First-principles data

At the HSE06 level, a sheet of MgZnCl4 shows a theoretical band gap of 5.89 eV. According to HSEsol, a two-dimensional (2D) nanosheet of VSe2 (remark: doubtful: this k-mesh is coarse for a metal) has a work function of 5.17 eV. At the HSE06@PBE level, RbAu (Pm-3m) (+1.5% biaxial strain in the (001) plane) shows a theoretical smallest direct gap of 2.068 eV. At the GW (G₀W₀@PBE) level, zincblende GaAs (F-43m) shows a theoretical smallest direct gap of 1.208 eV. Measurements on GaAs (F-43m) find a band gap of 1.42 eV (cubic, direct). According to SevenNet-0 (machine-learned potential), β-GaN (at 2 GPa) has a volume of 11.6 Å³ per atom. Measurements on GaN (P63mc) at ambient pressure find a volume of 11.52 Å³/atom (diffraction). At the r2SCAN level, CdZn6Se3Te4 (R3m) (+3% biaxial strain in the (0001) plane, other dimensions held) shows a mean distance to the nearest neighbour of 2.588 Å, a shortest distance from Te to its first shell of neighbours of 2.658 Å and a longest distance from Te to its first shell of neighbours of 2.838 Å. According to PET-OMat-S (machine-learned potential), Ni (Im-3m) has a volume of 10.8 Å³ per atom. In the lab, Ni (Fm-3m) shows a volume of 10.94 Å³/atom (293 K, diffraction). According to PBE, ScInN2 (P4/mmm) (remark: without LO-TO splitting) has a top optical phonon of 492 cm⁻¹. At the PBE+U level, YMnO3 (P63cm) shows a lattice constant a of 6.216 Å and a lattice constant c of 11.54 Å. When it is measured, a = 6.149, c = 11.363 Å (hexagonal, 300 K, neutron powder diffraction). According to r2SCAN+rVV10, ScP (Fm-3m) (on the lattice of ScAs) has a theoretical band gap of 0.00 eV. Measurements on unstrained ScP (Fm-3m) find a band gap of 1.1 eV (p to d gap). At the MACE-MPA-0 (machine-learned potential) level, Mg2CdZn3O6 (P3m1) (+2% biaxial strain in the (0001) plane) shows an energy relative to the unstrained cell of 5.029 meV/atom and a mean in-plane stress, positive in tension of 2.994 GPa. According to vdW-DF2, TiSi (Cmmm) (+2% biaxial strain in the (100) plane) (remark: doubtful) has an energy relative to the unstrained cell of 6.330 meV/atom.